Simulation summary

At the DFT-PBEsol level, CuNb3 (No. 223) (remark: without LO-TO splitting) shows a maximum zone-center phonon frequency (no LO-TO splitting) of 244 cm^-1.
According to DFT-PBEsol, Pd2B (Pnnm) (+1% uniaxial strain along [001]) (remark: without LO-TO splitting) has a maximum zone-center phonon frequency (no LO-TO splitting) of 585 cm^-1.
According to r²SCAN+D3(BJ)-ATM, AuFrSe (No. 63) (fixed FrAuS cell) (remark: without LO-TO splitting) has a maximum zone-center phonon frequency (no LO-TO splitting) of 250 cm^-1.
At the PET-OMat-S (machine-learned potential) level, C3Hf2NTa2 (No. 47) (remark: without LO-TO splitting) shows a maximum zone-center phonon frequency (no LO-TO splitting) of 683 cm^-1.
At the r²SCAN+rVV10 level, Fe2I6Pb (No. 12) (fixed PbMn2I6 cell) (remark: without LO-TO splitting) shows a maximum zone-center phonon frequency (no LO-TO splitting) of 161 cm^-1.
According to DFT (r2SCAN), As4In5P (No. 119) (remark: without LO-TO splitting) has a maximum zone-center phonon frequency (no LO-TO splitting) of 306 cm^-1.
According to DFT-PBEsol, AgO3Se (No. 11) (remark: without LO-TO splitting) has a maximum zone-center phonon frequency (no LO-TO splitting) of 767 cm^-1.
According to DFT (r2SCAN), CaO4Y2 (No. 227) (remark: without LO-TO splitting) has a maximum zone-center phonon frequency (no LO-TO splitting) of 560 cm^-1.
According to DFT-PBEsol, Nb2Pb (No. 139) (remark: without LO-TO splitting) has a maximum zone-center phonon frequency (no LO-TO splitting) of 205 cm^-1.
According to HSE06+D3, 3R-WS2 (R3m) (+2.4% shear strain between [11-20] and [1-100]) (remark: without LO-TO splitting) has a maximum zone-center phonon frequency (no LO-TO splitting) of 457 cm^-1. Experimentally, WS2 (P63/mmc) has a highest zone-centre phonon of 438 cm⁻¹ (at 300 K, by infrared reflectance, on a pressed pellet).
According to DFT (r2SCAN), Cs2F6Pd (No. 164) (remark: without LO-TO splitting) has a maximum zone-center phonon frequency (no LO-TO splitting) of 574 cm^-1.
At the PET-OMAD-S+D3(BJ) (machine-learned potential) level, Mo2S7SeW2 (No. 156) (remark: without LO-TO splitting) shows a maximum zone-center phonon frequency (no LO-TO splitting) of 465 cm^-1.
At the DFT (LDA) level, BrH2La (No. 166) (pressurized to 6 GPa) (remark: without LO-TO splitting) shows a maximum zone-center phonon frequency (no LO-TO splitting) of 1221 cm^-1.
According to hybrid DFT (HSE06), Al2MoNi (No. 225) (+3% (001) biaxial strain, out-of-plane dimension fixed) (remark: without LO-TO splitting) has a maximum zone-center phonon frequency (no LO-TO splitting) of 301 cm^-1.
At the rev-vdW-DF2 level, Ba4CdZn (No. 65) (under biaxial strain of -4.5% in the (001) plane) (remark: without LO-TO splitting) shows a maximum zone-center phonon frequency (no LO-TO splitting) of 154 cm^-1.
At the DFT (r2SCAN) level, Mg2Cd3S3Te2 (R3m) (remark: without LO-TO splitting) shows a maximum zone-center phonon frequency (no LO-TO splitting) of 368 cm^-1.
At the DFT (r2SCAN) level, As2CdSn2 (No. 166) (under +4.5% shear between [11-20] and [1-100]) (remark: without LO-TO splitting) shows a maximum zone-center phonon frequency (no LO-TO splitting) of 184 cm^-1.
At the MACE-MPA-0 (machine-learned potential) level, Ga4PAs2Sb (R3m) (remark: without LO-TO splitting) shows a maximum zone-center phonon frequency (no LO-TO splitting) of 346 cm^-1.
According to DFT (r2SCAN), chalcopyrite MgSiAs2 (I-42d) (-2% biaxial strain in the (110) plane) (remark: without LO-TO splitting) has a maximum zone-center phonon frequency (no LO-TO splitting) of 407 cm^-1.
According to hybrid DFT (HSE06), MoPt2-type Pt2V (+2% (001) biaxial strain, out-of-plane dimension fixed) (remark: without LO-TO splitting) has a maximum zone-center phonon frequency (no LO-TO splitting) of 210 cm^-1.
According to HSE12s, B2 cobalt monosilicide (+0.5% strain applied along the [001] axis) (remark: without LO-TO splitting) has a maximum zone-center phonon frequency (no LO-TO splitting) of 275 cm^-1. Measurements on unstrained CoSi (P213) find a highest zone-centre phonon of 420 cm⁻¹ (single crystal, infrared reflectivity).
According to DFT (r2SCAN), CuNb5 (No. 123) (remark: without LO-TO splitting) has a maximum zone-center phonon frequency (no LO-TO splitting) of 226 cm^-1.
At the CHGNet 0.3.0+D3(BJ) (machine-learned potential) level, stannite-type CZGeSe (remark: without LO-TO splitting) shows a maximum zone-center phonon frequency (no LO-TO splitting) of 196 cm^-1.
At the PET-MAD-S 1.6 (machine-learned potential) level, LaTaO4 (Cmc21) (+1.5% biaxial strain in the (100) plane) (remark: without LO-TO splitting) shows a maximum zone-center phonon frequency (no LO-TO splitting) of 791 cm^-1. Experiment gives unstrained LaTaO4 (P21/c) a highest zone-centre phonon of 832 cm⁻¹ (polycrystal, 97.5% dense, infrared reflectivity fit).
At the DFT-PBEsol level, MgPb3Sn2Te6 (No. 12) (remark: without LO-TO splitting) shows a maximum zone-center phonon frequency (no LO-TO splitting) of 172 cm^-1.
At the DFT (r2SCAN) level, As2Ga3InP2 (No. 160) (remark: without LO-TO splitting) shows a maximum zone-center phonon frequency (no LO-TO splitting) of 365 cm^-1.
At the r²SCAN+D3(BJ) level, SeTe2 (No. 186) (+1% strain applied along the [1-100] axis) (remark: without LO-TO splitting) shows a maximum zone-center phonon frequency (no LO-TO splitting) of 202 cm^-1.
According to GFN1-xTB (tight binding), Ag2CdI4 (P-42m) (remark: without LO-TO splitting) has a maximum zone-center phonon frequency (no LO-TO splitting) of 153 cm^-1.
According to MEAM (force field), TiAl3-type Pt3V (+1.5% axial strain along [110] at fixed cross-section) (remark: without LO-TO splitting) has a maximum zone-center phonon frequency (no LO-TO splitting) of 339 cm^-1.
At the DFT (r2SCAN) level, Pb3Sn2Te6Zn (No. 12) (remark: without LO-TO splitting) shows a maximum zone-center phonon frequency (no LO-TO splitting) of 149 cm^-1.
At the Stillinger-Weber (force field) level, CdHgSe7Zn5 (No. 160) (remark: without LO-TO splitting) shows a maximum zone-center phonon frequency (no LO-TO splitting) of 328 cm^-1.
According to EAM (force field), Ag3Au (No. 139) (under biaxial strain of -1% in the (001) plane) (remark: without LO-TO splitting) has a maximum zone-center phonon frequency (no LO-TO splitting) of 172 cm^-1.